Computed values

MgZn2-type BaMg2 by r2SCAN+SOC → computed bandgap 0.00 eV
AlBr3, isolated sheet, fixed IrBr3 cell by HSEsol → computed bandgap 5.27 eV
Sc5In2N7 (No. 71), -0.8% uniaxial strain parallel to [100] by PBEsol → computed bandgap 0.80 eV
HgTe (No. 154), +2% biaxial (0001) strain at constant perpendicular cell length by HSE06@PBE → computed bandgap 1.37 eV; vs observed: unstrained HgTe (F-43m): band gap 0 eV (a semimetal, at an unstated temperature)
InAlO3 (No. 161), -0.5% (11-20) biaxial strain by LDA → computed bandgap 2.40 eV
K2InGaCl6 (No. 225), fixed K2AuGaCl6 cell by PBE+D4 → computed bandgap 0.00 eV
Al6Se5S, isolated sheet, both in-plane lattice constants changed by +0.5% by HSEsol → computed bandgap 2.71 eV
NbReS4 (No. 187), under 2 GPa by PBE → computed bandgap 0.00 eV; vs observed: NbReS4 (alloy, P-6m2): optical gap 1.03 eV (1 layer, FTIR absorption onset)
α-LiH2N (I-4), -4.5% biaxial strain in the (110) plane, other dimensions held by PBEsol → computed bandgap 3.62 eV
Sr2HfSnO6 (Fm-3m) by revPBE → computed bandgap 3.43 eV
LiCdN (No. 14) by PBEsol → computed bandgap 0.00 eV
PbHfH6 (No. 12) by RPBE → computed bandgap 0.00 eV
B2NP (No. 160) by PW91 → computed bandgap 0.40 eV
YRh2Si2 (No. 139), under 4 GPa by PBEsol → computed bandgap 0.00 eV
NaO (No. 189) by PBEsol → computed bandgap 1.82 eV
cubic BaTiO3 (Pm-3m) by PBEsol+U → computed bandgap 2.17 eV; vs observed: band gap 3.41 eV (thermal gap from high-temperature equilibrium conductivity (above 600 C), conductivity minimum vs PO2)